{"compound": "orpiment (As2S3)", "method": "r2SCANh", "volume per atom [Å³ per atom]": 25.8, "observed": "volume = 23.38 Å³/atom (diffraction)"}
{"compound": "Ru3Sn7", "space_group": "Im-3m, cubic", "method": "rev-vdW-DF2", "volume per atom [Å³ per atom]": 20.9, "observed": "volume = 20.46 Å³/atom (293 K, diffraction)"}
{"compound": "CdO", "space_group": "Fm-3m, cubic", "method": "HSEsol", "volume per atom [Å³ per atom]": 12.6, "observed": "volume = 12.94 Å³/atom (diffraction)"}
{"compound": "Ca5(PO4)3F", "space_group": "P63/m", "method": "BLYP", "volume per atom [Å³ per atom]": 13.2, "observed": "volume = 12.51 Å³/atom (diffraction)"}
{"compound": "MnGeP2", "space_group": "I-42d", "method": "optB88-vdW", "volume per atom [Å³ per atom]": 20.3}
{"compound": "KNbO3", "space_group": "Pm-3m, cubic", "method": "rVV10", "volume per atom [Å³ per atom]": 13.2, "observed": "KNbO3 (P4mm): volume = 12.98 Å³/atom (diffraction)"}
{"compound": "hexagonal Br3La", "space_group": "P63/m, hexagonal", "method": "r²SCAN", "volume per atom [Å³ per atom]": 31.9, "observed": "volume = 30.98 Å³/atom (diffraction)"}
{"compound": "A15 IrV3", "method": "revPBE", "volume per atom [Å³ per atom]": 13.8, "observed": "volume = 13.70 Å³/atom (diffraction)"}
{"compound": "sinoite (N2OSi2)", "method": "rev-vdW-DF2", "volume per atom [Å³ per atom]": 12.0, "observed": "volume = 11.70 Å³/atom (diffraction)"}
{"compound": "C15 Ir2Y", "method": "optB86b-vdW", "volume per atom [Å³ per atom]": 17.8, "observed": "volume = 17.58 Å³/atom (diffraction)"}
{"compound": "chalcopyrite AgInSe2", "space_group": "I-42d", "method": "r2SCANh", "volume per atom [Å³ per atom]": 28.0, "observed": "volume = 27.00 Å³/atom (diffraction)"}
{"compound": "BiSbSe2Te", "space_group": "R3m, rhombohedral", "method": "r²SCAN", "volume per atom [Å³ per atom]": 31.2}
{"compound": "rock-salt LiBr", "space_group": "Fm-3m", "method": "rVV10", "volume per atom [Å³ per atom]": 20.6, "observed": "volume = 20.81 Å³/atom (diffraction)"}
{"compound": "rock-salt ClRb", "method": "AM05", "volume per atom [Å³ per atom]": 36.9, "observed": "volume = 35.63 Å³/atom (diffraction)"}
{"compound": "Ba3P3O10Cl", "space_group": "Pca21", "method": "optB86b-vdW", "volume per atom [Å³ per atom]": 16.5, "observed": "volume = 16.64 Å³/atom (293 K, diffraction)"}
{"compound": "BaIn2La2S7", "space_group": "Pbam, orthorhombic", "method": "r2SCAN+D4", "volume per atom [Å³ per atom]": 24.6}
{"compound": "Fe2B2O5", "space_group": "P-1", "method": "r²SCAN", "volume per atom [Å³ per atom]": 10.0}
{"compound": "Eu3S4", "space_group": "I-43d, cubic", "method": "r2SCAN+D4", "volume per atom [Å³ per atom]": 22.3, "observed": "volume = 20.52 Å³/atom (diffraction)"}
{"compound": "delta-AlHO2", "space_group": "Pmn21, orthorhombic", "method": "revPBE+D3", "volume per atom [Å³ per atom]": 7.1, "observed": "volume = 7.05 Å³/atom (diffraction)"}
{"compound": "CdI2-type I2Mg", "space_group": "P-3m1, trigonal", "method": "r2SCAN+D4", "volume per atom [Å³ per atom]": 34.9, "observed": "volume = 34.18 Å³/atom (150 K, diffraction)"}
{"compound": "Br3CsMn", "space_group": "P63/mmc, hexagonal", "method": "PBE+U", "volume per atom [Å³ per atom]": 35.6, "observed": "volume = 32.76 Å³/atom (diffraction)"}
{"compound": "S4TaTl3", "space_group": "I-43m, cubic", "method": "HSE06+D3", "volume per atom [Å³ per atom]": 27.1, "observed": "volume = 28.20 Å³/atom (diffraction)"}
{"compound": "L21 Ni2SnV", "method": "PBE+D3", "volume per atom [Å³ per atom]": 13.3, "observed": "volume = 13.74 Å³/atom (diffraction)"}
{"compound": "AuCl4Rb", "space_group": "C2/c, monoclinic", "method": "r²SCAN", "volume per atom [Å³ per atom]": 30.0, "observed": "volume = 29.33 Å³/atom (diffraction)"}
{"compound": "ClInS4Sb2", "space_group": "C2/m, monoclinic", "method": "vdW-DF-cx", "volume per atom [Å³ per atom]": 23.8, "observed": "volume = 24.32 Å³/atom (293 K, diffraction)"}
{"compound": "mixed-valence perovskite AuBr3Cs", "method": "PBE0", "volume per atom [Å³ per atom]": 37.1}
{"compound": "AuCu3-type Pt3Y", "method": "r2SCAN0", "volume per atom [Å³ per atom]": 16.9, "observed": "volume = 16.93 Å³/atom (diffraction)"}
{"compound": "NbPt3", "space_group": "P21/m", "method": "BEEF-vdW", "volume per atom [Å³ per atom]": 16.1, "observed": "volume = 15.35 Å³/atom (diffraction)"}
{"compound": "Na2O7Ti3", "space_group": "P21/m, monoclinic", "method": "PET-OMat (a learned potential that was trained on PBE), at its own relaxed structure and not DFT's", "volume per atom [Å³ per atom]": 12.5, "observed": "volume = 12.16 Å³/atom (diffraction)"}
{"compound": "alpha-VIr", "space_group": "Cmmm", "method": "LAK", "volume per atom [Å³ per atom]": 14.0, "observed": "volume = 13.67 Å³/atom (diffraction)"}
{"compound": "GdH2NO5", "space_group": "P21, monoclinic", "method": "LDA", "volume per atom [Å³ per atom]": 9.2, "observed": "volume = 10.11 Å³/atom (296 K, diffraction)"}
{"compound": "hexagonal B2Ta", "method": "PBE+D3", "volume per atom [Å³ per atom]": 9.0, "observed": "volume = 8.90 Å³/atom (diffraction)"}